Formula & Space group & Case & Method & Calculated lowest direct band-gap energy E_dir [eV] & observed \\
\hline
La3ScO6 & Pm & on the lattice of La3YO6 & PBEsol & 3.700 & - \\
Cs3BrI2 & C2/m & +3% biaxial strain in the (010) plane & PBE & 3.862 & - \\
Ga2Al3Sb5 & Cm & -4.5% biaxial strain in the (001) plane & PBEsol+D3 & 0.738 & - \\
wurtzite MgTe & - & +2.4% biaxial strain in the (11-20) plane, other dimensions held & GW (G₀W₀@PBE) & 3.249 & unstrained MgTe (β, wurtzite, P63mc): band gap = 3.49 eV (direct) \\
cubic perovskite RbPbBr3 & - & at 6 GPa & PBE & 0.845 & - \\
cubic double perovskite Ba2YNbO6 & - & +3.6% shear strain between [110] and [001] & PBE & 2.862 & unstrained Ba2YNbO6 (Fm-3m): band gap = 3.8 eV (powder, diffuse reflectance) \\
BaPbTi2O6 & Pm & - & PBE & 2.008 & - \\
GeSi3O8 & Cmmm & +3% biaxial strain in the (010) plane & HSE06@PBE & 4.814 & - \\
Janus SnSSe & P3m1 & - & HSEsol & 1.997 & - \\
BiPb2TaO6 & Fm-3m & - & revPBE & 1.136 & - \\
ZnWO4 & - & sheet, -1% biaxial strain in its plane & HSE06 & 5.329 & - \\
Sr2ZrSnO6 & P4/mmm & at 3 GPa & PBE0@PBE & 5.338 & - \\
GaAlSb2 & P3m1 & - & HSE06@PBE & 0.930 & - \\
HgCl & I4/mmm & - & r2SCAN+D3(BJ) & 3.334 & - \\
wurtzite GaP & P63mc & - & GW (G₀W₀@PBEsol) & 1.994 & GaP (P63mc): band gap = 2.19 eV (nanostructure, film, 10 K, photoluminescence excitation) \\
SnSi5C6 & P3m1 & - & PBE & 2.336 & - \\